Simulation summary

Crystal & Space group & System & experiment & Functional & Remark & Result \\
\hline
Pb$_2$SiC & #187 & - & - & rev-vdW-DF2 & - & atomic volume 27.4 A^3/atom \\
BiSb$_5$S$_9$ & - & two-dimensional crystal & - & PBE0@PBE & - & computed band gap 1.75 eV \\
MnS$_2$ & #227 & - & - & DFT-LDA & - & total magnetic moment per atom 0.91 μB/atom \\
ordered Si$_{0.5}$Ge$_{0.5}$ & #186 & - & - & GGA-PBEsol & - & a-axis lattice constant 3.920 angstrom; unit-cell parameter c 12.88 angstrom; ρ 3.904 g/cm3; average nearest-neighbor distance ⟨d$_{NN}$⟩ 2.397 angstrom; minimum first-shell coordination distance d$_{min}$ of Si 2.382 angstrom; distance from silicon to the furthest atom in its first coordination sphere 2.423 angstrom \\
PdAuSn$_8$ & #21 & uniaxial [010] strain of +0.8% & - & GGA-PBEsol & - & a-axis lattice constant 6.468 angstrom; b-axis length 11.67 angstrom; unit-cell parameter c 6.421 angstrom; ρ 8.585 g/cm3; average nearest-neighbor distance ⟨d$_{NN}$⟩ 2.797 angstrom; minimum first-shell coordination distance d$_{min}$ of Pd 2.789 angstrom \\
ordered Ge$_{1.5}$Si$_{1.5}$N$_4$ & #174 & biaxial ε$_∥$ = -3%, (0001) plane & - & GGA-PBEsol & - & atomic volume 10.8 A^3/atom \\
TaSSe & - & two-dimensional crystal, biaxial in-plane strain ε = +2% & - & GGA-PBE & - & N(E) within ~0.2 eV of E$_F$ 0.838 states/eV per atom; elastic strain energy 11.29 meV per atom; avg. in-plane σ$_{2D}$ (tension > 0) 2.646 N/m \\
antiperovskite La3InN & Pm-3m & -3% biaxial strain in the (001) plane & unstrained La3InN (Pm-3m): volume 26.96 Å³/atom (diffraction) & r2SCAN meta-GGA & - & atomic volume 26.0 A^3/atom \\
Ir & Im-3m & - & Ir (fcc, Fm-3m): shear modulus 209 GPa, Young's modulus 524 GPa & MEAM (force field) & doubtful: the cell is unstable against strain in DFT & Hill-averaged shear modulus G$_H$ 140.8 GPa; Young's modulus (Voigt–Reuss–Hill average) 358.0 GPa \\
YAl3O6 & R3 & +0.8% uniaxial strain along [0001] & - & r2SCAN meta-GGA & doubtful & orientationally averaged effective hole mass (harmonic average) 2.152 m₀ \\
ZrTa$_7$C$_8$ & #139 & biaxial ε$_∥$ = -2.4%, (001) plane & - & GGA-PBEsol & doubtful & N(E) within ~0.4 eV of E$_F$ 0.287 states/eV per atom \\
Al$_3$NP$_2$ & #119 & - & - & DFT-LDA & - & atomic volume 16.0 A^3/atom \\
AuI & P42/ncm & - & - & LDA (VWN) & - & computed band gap 1.19 eV \\
MnNiO$_2$ & #123 & - & - & GGA-PBEsol & - & ΔE$_f$ -0.93 eV/atom \\
BiSbTe$_3$ & #156 & under uniaxial strain of +4.5% in the [11-20] direction, other dimensions fixed & - & rev-vdW-DF2 & - & computed band gap 0.00 eV \\
CdPb3SeTe3 & P4/mmm & - & - & PET-OMat-S (machine-learned potential) & - & stiffness matrix element C44 11.31 GPa \\